magnesium tin nitride (MgSnN₂) in R3m | DFT (LDA) | modulus of rigidity (Hill average) 57.74 GPa | isotropic Young's modulus in the Voigt–Reuss–Hill (VRH) scheme 150.9 GPa | elastic stiffness constant C11 240.6 GPa | elastic stiffness constant C12 93.59 GPa | elastic stiffness constant C13 64.91 GPa | elastic stiffness constant C33 242.4 GPa
hexagonal diamond elemental silicon | PET-OMAD-S (machine-learned potential) (remark: without LO-TO splitting) | highest phonon wavenumber at q = 0 (without LO–TO splitting) 500 1/cm [experiment: highest zone-centre phonon 516 cm⁻¹ (4-layer polytype, powder, Raman at room temperature)]
Cu₂HgSnS₄ in I4̄2m | DFT (PBE) | theoretical density 5.417 g/cc | nearest-neighbor distance averaged over all atoms 2.381 Å | lattice parameter a 5.644 Å | c lattice constant 11.06 Å | average of the 4 shortest interatomic distances from the Hg site 2.600 Å [experiment: density 5.56 g/cm³ (tetragonal, experimental density), a = 5.57 Å]
VSbO₅ in Amm2, +4.5% shear, axes [001] and [010] | DFT (LDA) | longest Sb bond length in the first coordination shell 2.044 Å